First-principles data

compound & symmetry & system & theory & result & observed \\
\hline
K2Mo3O10 & C2/c & - & r2SCAN+rVV10, harmonic & lowest Γ-point optical phonon frequency (r2SCAN, negative if imaginary) 32 1/cm; highest q = 0 phonon frequency from the analytic part of the r2SCAN dynamical matrix 990 1/cm; lowest cell-doubling phonon frequency (r2SCAN, negative if imaginary) -29 1/cm; largest imaginary phonon frequency (r2SCAN, given as negative, 0 if none) -29 1/cm; maximum phonon frequency (r2SCAN) 995 1/cm & - \\
ScInSe2 & R-3m, #166 & element: In & r2SCAN, harmonic & lowest Γ-point optical phonon frequency (r2SCAN, negative if imaginary) 42 1/cm; highest q = 0 phonon frequency from the analytic part of the r2SCAN dynamical matrix 270 1/cm; lowest cell-doubling phonon frequency (r2SCAN, negative if imaginary) -8 1/cm; largest imaginary phonon frequency (r2SCAN, given as negative, 0 if none) -15 1/cm; maximum phonon frequency (r2SCAN) 291 1/cm & - \\
Zr3Te2 & I4/mmm, #139 & - & r2SCAN+rVV10, harmonic & lowest Γ-point optical phonon frequency (r2SCAN, negative if imaginary) 63 1/cm; highest q = 0 phonon frequency from the analytic part of the r2SCAN dynamical matrix 220 1/cm; lowest cell-doubling phonon frequency (r2SCAN, negative if imaginary) 24 1/cm; largest imaginary phonon frequency (r2SCAN, given as negative, 0 if none) 0 1/cm; maximum phonon frequency (r2SCAN) 228 1/cm; average phonon frequency (r2SCAN) 143 1/cm & - \\
orthorhombic LaInO3 & - & element: O & r2SCAN, harmonic & lowest Γ-point optical phonon frequency (r2SCAN, negative if imaginary) 75 1/cm; highest q = 0 phonon frequency from the analytic part of the r2SCAN dynamical matrix 611 1/cm; lowest cell-doubling phonon frequency (r2SCAN, negative if imaginary) 56 1/cm; largest imaginary phonon frequency (r2SCAN, given as negative, 0 if none) 0 1/cm; maximum phonon frequency (r2SCAN) 611 1/cm; average phonon frequency (r2SCAN) 283 1/cm & - \\
HfSiO4 & I4_1/amd, #141 & element: O & r2SCAN+rVV10, harmonic & lowest Γ-point optical phonon frequency (r2SCAN, negative if imaginary) 137 1/cm; highest q = 0 phonon frequency from the analytic part of the r2SCAN dynamical matrix 1033 1/cm; lowest cell-doubling phonon frequency (r2SCAN, negative if imaginary) 82 1/cm; largest imaginary phonon frequency (r2SCAN, given as negative, 0 if none) 0 1/cm; maximum phonon frequency (r2SCAN) 1126 1/cm; average phonon frequency (r2SCAN) 476 1/cm & highest zone-centre phonon = 1022 cm⁻¹ (powder, Raman spectroscopy) \\
K2PdTe2 & Immm, #71 & - & r2SCAN, harmonic & lowest Γ-point optical phonon frequency (r2SCAN, negative if imaginary) 50 1/cm; highest q = 0 phonon frequency from the analytic part of the r2SCAN dynamical matrix 192 1/cm; lowest cell-doubling phonon frequency (r2SCAN, negative if imaginary) 16 1/cm; largest imaginary phonon frequency (r2SCAN, given as negative, 0 if none) 0 1/cm; maximum phonon frequency (r2SCAN) 200 1/cm; average phonon frequency (r2SCAN) 104 1/cm & - \\
Y4Te3Se2S2 & C2/m, #12 & - & r2SCAN+rVV10, harmonic & lowest Γ-point optical phonon frequency (r2SCAN, negative if imaginary) 8 1/cm; highest q = 0 phonon frequency from the analytic part of the r2SCAN dynamical matrix 310 1/cm; lowest cell-doubling phonon frequency (r2SCAN, negative if imaginary) -8 1/cm; largest imaginary phonon frequency (r2SCAN, given as negative, 0 if none) -8 1/cm; maximum phonon frequency (r2SCAN) 316 1/cm & - \\
Ra5Nb4O15 & P-3m1, #164 & - & r2SCAN, harmonic & lowest Γ-point optical phonon frequency (r2SCAN, negative if imaginary) 36 1/cm; highest q = 0 phonon frequency from the analytic part of the r2SCAN dynamical matrix 843 1/cm; lowest cell-doubling phonon frequency (r2SCAN, negative if imaginary) 25 1/cm; largest imaginary phonon frequency (r2SCAN, given as negative, 0 if none) 0 1/cm; maximum phonon frequency (r2SCAN) 849 1/cm; average phonon frequency (r2SCAN) 301 1/cm & - \\
Hg2SnSiP4 & I-4 & - & r2SCAN, harmonic & lowest Γ-point optical phonon frequency (r2SCAN, negative if imaginary) 40 1/cm; highest q = 0 phonon frequency from the analytic part of the r2SCAN dynamical matrix 450 1/cm; lowest cell-doubling phonon frequency (r2SCAN, negative if imaginary) 33 1/cm; largest imaginary phonon frequency (r2SCAN, given as negative, 0 if none) 0 1/cm; maximum phonon frequency (r2SCAN) 466 1/cm; average phonon frequency (r2SCAN) 220 1/cm & - \\
Ca2Ta2O7 & Fd-3m, #227 & - & r2SCAN, harmonic & lowest Γ-point optical phonon frequency (r2SCAN, negative if imaginary) 53 1/cm; highest q = 0 phonon frequency from the analytic part of the r2SCAN dynamical matrix 911 1/cm; lowest cell-doubling phonon frequency (r2SCAN, negative if imaginary) 51 1/cm; largest imaginary phonon frequency (r2SCAN, given as negative, 0 if none) 0 1/cm; maximum phonon frequency (r2SCAN) 918 1/cm; average phonon frequency (r2SCAN) 340 1/cm & - \\
InTeS & P21/c & - & r2SCAN+rVV10, harmonic & lowest Γ-point optical phonon frequency (r2SCAN, negative if imaginary) -15 1/cm; highest q = 0 phonon frequency from the analytic part of the r2SCAN dynamical matrix 322 1/cm; lowest cell-doubling phonon frequency (r2SCAN, negative if imaginary) -21 1/cm; largest imaginary phonon frequency (r2SCAN, given as negative, 0 if none) -21 1/cm; maximum phonon frequency (r2SCAN) 326 1/cm & - \\
GaSiS3 & P-31m, #162 & - & r2SCAN+rVV10, harmonic & lowest Γ-point optical phonon frequency (r2SCAN, negative if imaginary) 79 1/cm; highest q = 0 phonon frequency from the analytic part of the r2SCAN dynamical matrix 591 1/cm; lowest cell-doubling phonon frequency (r2SCAN, negative if imaginary) 20 1/cm; largest imaginary phonon frequency (r2SCAN, given as negative, 0 if none) 0 1/cm; maximum phonon frequency (r2SCAN) 596 1/cm; average phonon frequency (r2SCAN) 261 1/cm & - \\
InAsTe3 & R3m, #160 & - & r2SCAN+rVV10, harmonic & lowest Γ-point optical phonon frequency (r2SCAN, negative if imaginary) 39 1/cm; highest q = 0 phonon frequency from the analytic part of the r2SCAN dynamical matrix 188 1/cm; lowest cell-doubling phonon frequency (r2SCAN, negative if imaginary) -16 1/cm; largest imaginary phonon frequency (r2SCAN, given as negative, 0 if none) -16 1/cm; maximum phonon frequency (r2SCAN) 189 1/cm & - \\
MgZr3C2 & P63/mmc & element: Zr & r2SCAN, harmonic & lowest Γ-point optical phonon frequency (r2SCAN, negative if imaginary) 17 1/cm; highest q = 0 phonon frequency from the analytic part of the r2SCAN dynamical matrix 578 1/cm; lowest cell-doubling phonon frequency (r2SCAN, negative if imaginary) 13 1/cm; largest imaginary phonon frequency (r2SCAN, given as negative, 0 if none) 0 1/cm; maximum phonon frequency (r2SCAN) 616 1/cm; average phonon frequency (r2SCAN) 306 1/cm & - \\
Sc5O5N & C2/m, #12 & - & r2SCAN, harmonic & lowest Γ-point optical phonon frequency (r2SCAN, negative if imaginary) 187 1/cm; highest q = 0 phonon frequency from the analytic part of the r2SCAN dynamical matrix 573 1/cm; lowest cell-doubling phonon frequency (r2SCAN, negative if imaginary) 109 1/cm; largest imaginary phonon frequency (r2SCAN, given as negative, 0 if none) 0 1/cm; maximum phonon frequency (r2SCAN) 582 1/cm; average phonon frequency (r2SCAN) 356 1/cm & - \\
MgB2O4 & C2/c, #15 & - & r2SCAN+rVV10, harmonic & lowest Γ-point optical phonon frequency (r2SCAN, negative if imaginary) 235 1/cm; highest q = 0 phonon frequency from the analytic part of the r2SCAN dynamical matrix 1147 1/cm; lowest cell-doubling phonon frequency (r2SCAN, negative if imaginary) 109 1/cm; largest imaginary phonon frequency (r2SCAN, given as negative, 0 if none) 0 1/cm; maximum phonon frequency (r2SCAN) 1290 1/cm; average phonon frequency (r2SCAN) 628 1/cm & - \\